1. Cd1 Y1 Zn4 (No. 191), with the lattice vectors of MgYZn₄: r2SCAN DOS within ~0.2 eV of EF 0.423 states/eV per atom, Drude ħω_p (rms average over x, y and z) 5.826 eV, in-plane Drude plasma frequency 6.030 eV, c-axis Drude plasma frequency 5.397 eV, orientationally averaged ρλ figure of merit 11.55 10⁻¹⁶ Ω m², ab-plane ρ × λ 10.82 10⁻¹⁶ Ω m²
2. As1 Co1 O4 (No. 12), at 6 GPa: rVV10 frequency of the lowest Γ-point optical mode (negative values denote imaginary frequencies) 217.3 cm^-1
3. Ag1 Al2 Co4 Cu1 (No. 65): HISS volume 13.5 A^3/atom
4. Sb3GaP4 (P3m1), on the lattice of In3GaP4: HISS+SOC theoretical electronic band gap 0.00 eV
5. Ca1 Ge1 N1 (No. 129), uniaxial strain ε = +3% along [001]: MACE-MPA-0 (machine-learned potential) (remark: without LO-TO splitting) highest-frequency Γ mode without LO–TO splitting 701 cm^-1
6. Co2 P2 Zr1 (No. 164): PBEsol room-temperature resistivity 35.0 μΩ·cm
7. D022 TaAl₃, (100) biaxial strain, ε = -0.5%: EAM (force field) frequency of the lowest Γ-point optical mode (negative values denote imaginary frequencies) 113.0 cm^-1
8. Al1 As1 P2 Sb2 (No. 164): optB86b-vdW (remark: doubtful: the k-mesh, or the interpolation on it, may be too coarse) DOS within ~0.2 eV of EF 0.381 states/eV per atom
9. VTaO5 (C2/c): r2SCAN volume 14.3 A^3/atom [experiment: VTaO5 (Pnma): volume 16.19 Å³/atom (diffraction)]
10. Gd3 Rb1 S6 Tl2 (No. 12): B1WC theoretical electronic band gap 2.26 eV
11. Al1 As1 P1 Sc1 (No. 160), (112̄0) biaxial strain, ε = +0.5%: PBEsol volume 24.2 A^3/atom
12. Cs2 Li1 Na1 Se1 Te1 (No. 24): r2SCAN+D3(BJ) (remark: doubtful: it includes the strain energy of another functional's geometry) E_form -1.29 eV atom⁻¹
13. AuGeSb (P3m1), on the lattice of AuGeAs: r2SCAN DOS within ~0.2 eV of EF 0.371 states/eV per atom, average Fermi velocity 12.61 10⁵ m/s
14. Al2 Y1 (No. 191), (0001) biaxial strain, ε = +1%: HSE06 theoretical electronic band gap 0.00 eV [experiment: unstrained Al2 Y1 (Fd-3m): band gap 0 eV (a metal, no gap)]
15. Al4 Cu1 Ru1 (No. 166): MS0 DOS within ~0.2 eV of EF 0.365 states/eV per atom
16. Pd5 Pt1 (No. 65): r2SCAN bulk modulus B0 199 GPa
17. F6 Ga1 Li1 Tl2 (No. 164): PET-MAD-S 1.6 (machine-learned potential) E_form -2.61 eV atom⁻¹
18. Au2 Ba1 O4 (No. 88), uniaxial strain ε = +2.4% along [001]: r2SCAN (remark: without LO-TO splitting) highest-frequency Γ mode without LO–TO splitting 605 cm^-1
19. Al1 Au1 Hf1 (No. 194), with the lattice vectors of NbAuAl: r2SCAN DOS within ~0.2 eV of EF 0.693 states/eV per atom
20. Ba3 S4 Sr1 (No. 123): vdW-DF (remark: doubtful) electron effective mass m* 0.44 m_0
21. Ag2 Se2 Sr1 (No. 164): evGW0@PBEsol theoretical electronic band gap 1.31 eV
22. Co4 Mo1 Ti5 (No. 123): HSE06 theoretical electronic band gap 0.00 eV
23. Al3 Ga2 In1 P6 (No. 156): GFN1-xTB (tight binding) frequency of the lowest Γ-point optical mode (negative values denote imaginary frequencies) 37.24 cm^-1
24. Ge2 La1 Ru2 Sr1 (No. 99): r2SCAN ρph(300 K) in the ab plane 89.08 μΩ·cm, ρph(300 K) along c 66.31 μΩ·cm, λ 0.411, electron MFP at 300 K 3.193 nm
25. Cu1 Ru4 Ta3 (No. 47): HSE06 (remark: without LO-TO splitting) highest-frequency Γ mode without LO–TO splitting 238 cm^-1
26. Bi1 O6 P1 Sr1 (No. 149): DD-RSH-CAM theoretical electronic band gap 4.45 eV
27. In2 Pb1 Rb2 Sn1 (No. 99), +5.4% shear, axes [001] and [110]: WC theoretical electronic band gap 0.00 eV
28. Co1 O3 V1 (No. 148): PBEsol+SOC (remark: doubtful) DOS within ~0.2 eV of EF 0.902 states/eV per atom, max. atomic spin moment ms 2.339 μB, maximum absolute local orbital moment 0.154 μB
29. Cd1 Hg1 Te3 Zn1 (No. 25): PET-OMat-S (machine-learned potential) volume 34.1 A^3/atom
30. N (No. 15), uniaxial strain ε = -1% along [001]: rev-vdW-DF2 E_strain 0.036 meV per atom, applied uniaxial stress (σ > 0 for tension) -0.010 GPa
31. Ba1 Ga2 (No. 141): PET-MAD-S 1.6 (machine-learned potential) frequency of the lowest Γ-point optical mode (negative values denote imaginary frequencies) 68.39 cm^-1
32. CaFeO2 (P4/mmm): PBEsol+DMFT maximum long-time d-shell magnetic moment in the paramagnetic phase 3.756 μB, largest instantaneous d-electron local moment 3.805 μB